First-principles data

orthorhombic Sc5Ge4 (Pnma), (100) surface plane, terminated by Ge over 2 Sc and 2 Sc; r2SCAN; work function: 3.70 eV
monoclinic Ba2Pd(PO4)2 (C2/m), (001) surface plane, terminated by O over O and Ba, from the bulk band edges; HSE06; electron affinity χ: 2.78 eV
monoclinic Sc2(SeO3)2(SeO4) (P2_1/c), V_Se, Wyckoff 4e, x = 0.29, y = 0.1, z = 0.05; r²SCAN with HSE06 band edges; number of unpaired electrons per defect of charge +2: 0.00; number of unpaired electrons per defect of charge +1: 1; number of unpaired electrons per defect of charge 0: 0.00; number of unpaired electrons per defect of charge -1: 1; number of unpaired electrons per defect of charge -2: 0.00
cubic Cd3ZnS4 (P-43m), Mn_Zn; r²SCAN with HSE06 band edges (remark: Its formation energy is below zero at every Fermi level, so either the crystal takes up this defect in bulk, or a competing phase that would limit it isn't listed); number of unpaired electrons per defect of charge +1: 4; number of unpaired electrons per defect of charge 0: 5
triclinic NdCuW2O8 (P-1), (-111) surface plane, terminated by O over O and O; r2SCAN; outward relaxation of surface O atoms relative to the slab center: -0.10 angstrom
Bi2O2Se (C2/c); r²SCAN+rVV10; volume per atom: 19.7 Å³/atom [measured: Bi2O2Se (I4/mmm): volume = 18.49 Å³/atom (diffraction)]
orthorhombic HfAu3 (Pmmn), (001) surface plane, terminated by 2 Au over HfAu; r2SCAN; outward relaxation of surface Au atoms relative to the slab center: -0.06 angstrom
Y2Cu2In (P4/mbm), (100) surface, ending in Y over Cu; r2SCAN; surface formation energy: 1.38 J/m²
betaII-Li2FeSiO4, (110) surface plane, terminated by Fe over O, from the bulk band edges; HSE06; ionization energy: 4.70 eV
Ca3Ga4 (Immm), (103) surface, ending in Ca over Ga; r2SCAN; work function: 2.90 eV
wurtzite BeSe, Ga_Be; HSE06; (+/0) thermodynamic transition level above the valence band edge: 2.92 eV; (+/0) thermodynamic transition level below the conduction band edge: 1.20 eV; (0/-) thermodynamic transition level above the valence band edge: 2.95 eV; (0/-) thermodynamic transition level below the conduction band edge: 1.17 eV
rhombohedral Na4CdU3N8 (R-3m), V_N, 18h site at (0.15, 0.85, 0.1); r²SCAN with HSE06 band edges; (3+/2+) thermodynamic transition level above the valence band edge: 0.38 eV; (3+/2+) thermodynamic transition level below the conduction band edge: 1.89 eV; (2+/+) thermodynamic transition level above the valence band edge: 1.03 eV; (2+/+) thermodynamic transition level below the conduction band edge: 1.25 eV; (+/0) thermodynamic transition level above the valence band edge: 1.27 eV; (+/0) thermodynamic transition level below the conduction band edge: 1.00 eV